Calculated properties

GGA-PBEsol gives alpha-gallium(III) oxide a shear modulus (Hill average) of 94.91 GPa, a Young's modulus (Hill average) of 248.8 GPa, an elastic constant C11 of 383.1 GPa, an elastic constant C12 of 175.8 GPa, an elastic constant C13 of 130.2 GPa and an elastic constant C33 of 341.3 GPa. As measured, Ga2O3 (R-3c) has a Young's modulus of 283.4 GPa (film, (0001) face, nanoindentation). As measured, Ga2O3 (β, C2/m) has a shear modulus of 88 GPa (298 K, Voigt average of measured single-crystal stiffnesses).
rev-vdW-DF2 gives hexagonal Ca3SeC3 (P-6m2, no. 187) (-2.25% axial strain in the [0001] direction) an energy relative to the unstrained cell of 3.851 meV/atom and a uniaxial stress, positive in tension of -2.909 GPa.
GGA-PBEsol predicts that monoclinic SrVP2O8 (C2/m, no. 12) has an elastic Debye temperature of 522.5 K.
r²SCAN gives TaAg2In (P4mm) (on the lattice of ZrAg2In) a density of states within about 0.2 eV of the Fermi level of 0.468 states/eV per atom, a mean Fermi velocity of 5.484 10⁵ m/s, a Drude plasma energy (mean over directions) of 4.579 eV, a Drude plasma energy (in the basal plane) of 4.784 eV, a Drude plasma energy (along c) of 4.137 eV and a resistivity times mean free path, ρλ (mean over directions) of 13.96 10⁻¹⁶ Ω m².
GGA-PBEsol gives In2Ga4AsP3Sb2 (C2) (remark: without LO-TO splitting) a top optical phonon of 326 cm⁻¹.
GGA-PBEsol gives trigonal ordered Cd0.625Hg0.375S (P3m1, no. 156) (biaxially strained by -2% in the (0001) plane) a calculated smallest direct gap of 0.218 eV.
MACE-MPA-0 (machine-learned potential) gives orthorhombic LaHgS2 (Pmma, no. 51) (in the unit cell of LaAuS2) a lowest optical phonon at the zone centre (negative if imaginary) of -101.3 cm⁻¹.
r²SCAN gives orthorhombic TiCuAl (Imma, no. 74) an energy of formation of -0.40 eV per atom.
PET-OMat-S+D3(BJ) (machine-learned potential) predicts that Mg2V2IBr7 (Cm) (remark: not the ground state) has a shear modulus (Hill average) of 11.22 GPa, a Young's modulus (Hill average) of 28.35 GPa, a highest zone-centre vibration of the computed cell of 276.0 cm⁻¹, an energy of mixing from MgVI4 and MgVBr4 in the P2/m structure of 4.745 meV/atom and a Poisson's ratio (Hill average) of 0.263.
HSE predicts that Ba6S5Te (C2/m) has a calculated smallest direct gap of 2.979 eV.
HSE12 gives tetragonal MgAuZn2 (I4/mmm, no. 139) a density of states within about 0.2 eV of the Fermi level of 0.161 states/eV per atom and a mean Fermi velocity of 13.30 10⁵ m/s.
PET-OMAD-S (machine-learned potential) gives Ti6Zn2As (P-62m) an energy of formation of -0.37 eV per atom.
GGA-PBEsol gives rhombohedral NaErSe2 (R-3m, no. 166) a volume of 24.7 Å³ per atom.
HISS+SOC predicts that tetragonal Hf2TaC2N (I4mm, no. 107) has a density of states within about 0.2 eV of the Fermi level of 0.207 states/eV per atom.
r²SCAN predicts that rhombohedral ordered Si0.25Ge0.75 (R3m, no. 160) (biaxially strained by -1.5% in the (0001) plane) has a lowest optical phonon at the zone centre (negative if imaginary) of 58.79 cm⁻¹.
HSE predicts that tetragonal Ir2ZnAl (P4/mmm, no. 123) (remark: without LO-TO splitting) has a top optical phonon of 374 cm⁻¹.
SevenNet-0 (machine-learned potential) gives SrLuAgSe3 (Cmcm) a bulk modulus of 45 GPa.
GGA-PBEsol gives tetragonal CsRbNa2S2 (P4mm, no. 99) a mean electron mass of 0.27 electron masses.
r2SCAN+rVV10 predicts that KNaMg2Sn4O10F2 (C2/m) has an energy of formation of -2.13 eV per atom.
PET-OMat-S (machine-learned potential) predicts that rhombohedral NiAuIn2 (R3m, no. 160) has an elastic constant C11 of 49.80 GPa, an elastic constant C12 of 55.78 GPa, an elastic constant C13 of 68.85 GPa, an elastic constant C33 of 107.7 GPa and an elastic constant C44 of 6.28 GPa.
GGA-PBEsol gives monoclinic In2SiGeO7 (P21, no. 4) a static permittivity of 11.8.
HSE gives trigonal CuScSe2 (P3m1, no. 156) a calculated band gap of 1.72 eV.
GGA-PBEsol gives tetragonal TlInSeI6 (I-4, no. 82) (remark: doubtful) a mean electronic relative permittivity of 11.02 and a long-wavelength refractive index (mean over directions) of 3.320.
PET-OMat-S+D3(BJ) (machine-learned potential) predicts that monoclinic Cs3KAg2P2 (Pm, no. 6) has a shear modulus (Hill average) of 8.68 GPa, a Young's modulus (Hill average) of 22.31 GPa, a Poisson's ratio (Hill average) of 0.285, a longitudinal speed of sound in a polycrystal of 2.514 km/s, a transverse speed of sound in a polycrystal of 1.379 km/s and an elastic Debye temperature of 143.4 K.